CdAlSbSe (R3m) was studied in optB88-vdW, where its C13 equals 27.62 GPa, its C33 equals 90.10 GPa, its C44 equals 18.22 GPa, its polycrystalline Poisson's ratio ν (Hill average) equals 0.300, its vL (polycrystal) equals 3.997 km s⁻¹ and its transverse acoustic velocity vT in polycrystalline form equals 2.138 km s⁻¹.
Within MVS, wurtzite ZnTe (P63mc) is found to have a calculated E_gap of 2.81 eV. In the lab, ZnTe (P63mc) shows a band gap of 2.3 eV (nanostructure, micro-photoluminescence of single nanowires at room temperature).
SrCo2Ge2 (I4/mmm) was studied in LAK, where its V/N equals 18.0 Å³ per atom.
MoAl7 (P2/m) was studied in PET-OMAD-S (machine-learned potential) (remark: without LO-TO splitting), where its ω_max(Γ) equals 354 cm⁻¹.
Pb2CdS3 (Immm) (+4.5% biaxial strain in the (001) plane) was studied in r²SCAN, where its energy relative to the unstrained structure equals 31.96 meV/atom and its average in-plane stress (tensile positive) equals 4.418 GPa.
In3Ga2AlN6 (P3m1) was studied in PET-MAD-S 1.6 (machine-learned potential), where its lowest Γ-point phonon frequency excluding acoustic modes (imaginary reported as negative) equals 55.42 cm⁻¹, its direction-averaged lattice contribution to the thermal conductivity at 300 K equals 50.91 W/(m K), its lattice thermal conductivity perpendicular to the c axis at 300 K equals 62.79 W/(m K), its κph ∥ c at 300 K equals 27.15 W/(m K) and its lattice thermal conductivity (κxx + κyy + κzz)/3 at 300 K with one isotope per element equals 52.57 W/(m K).
Pb2Be4S3Se3 (P3m1) (on the lattice of Hg2Be4S3Se3) was studied in HSE, where its calculated E_gap equals 0.53 eV.
K3Au3P2 (R-3m) was studied in HSE, where its calculated Eg^dir equals 1.716 eV.